GGA-PBEsol predicts that ScAgSe<sub>2</sub> (scandium silver selenide) (P-3m1) (at 2 GPa) (remark: without LO-TO splitting) has a highest zone-center phonon frequency of 268 cm-1. optB86b-vdW predicts that In3AlPSb3 (P3m1) has a density of states within about 0.2 eV of the Fermi level of 0.060 states/eV per atom. GW (G₀W₀@r2SCAN) predicts that 15R-ZnS (R3m) (+2.4% uniaxial strain along [11-20]) has a calculated smallest direct gap of 3.496 eV. In the lab, unstrained ZnS (F-43m) shows a band gap of 3.7 eV (295 K, optical transmission). r²SCAN predicts that barium divanadate (C2/m) has a hole mass (harmonic mean over directions) of 2.863 m_e and a highest zone-centre vibration of the computed cell of 908.3 cm⁻¹. TM predicts that MoRu2Co (P4/mmm) (on the lattice of TaRu2Co) has a density of states within about 0.2 eV of the Fermi level of 0.884 states/eV per atom, a mean Fermi velocity of 3.997 10⁵ m/s, a spin polarisation near the Fermi level of -11.17 % and a largest spin moment on one atom of 0.262 μB. r²SCAN predicts that CuAuAg<sub>4</sub> intermetallic (C2/m) has a formation energy of 0.02 eV/atom. r2SCAN+D4 predicts that Cd<sub>4</sub>S<sub>3</sub>Te (Pmn2<sub>1</sub>) has a volume of 27.3 Å³/atom. r2SCAN+SOC predicts that ZrNbV<sub>2</sub>Ge<sub>2</sub> (zirconium niobium vanadium germanide) (P4mm) has a density of states within about 0.2 eV of the Fermi level of 0.398 states/eV per atom. rVV10 gives Pd<sub>5</sub>SnSe<sub>2</sub> (palladium tin selenide) (I4/mmm) (-1.5% biaxial strain in the (001) plane) a volume of 18.8 Å³/atom. PET-OMat-S (machine-learned potential) predicts that WSi<sub>2</sub>C<sub>3</sub> (Imm2) (+1.5% uniaxial strain along [001], other dimensions held) has a lowest optical phonon at the zone centre (negative if imaginary) of 149.3 cm⁻¹. GGA-PBEsol predicts that YTaGa intermetallic (P4/nmm) has a resistivity times mean free path, ρλ (along c) of 60.68 10⁻¹⁶ Ω m² and a Poisson's ratio (Hill average) of 0.310. RPA@r2SCAN predicts that SrRuZnH<sub>6</sub> (strontium ruthenium zinc hydride) (R3m) has a formation energy of -0.26 eV/atom.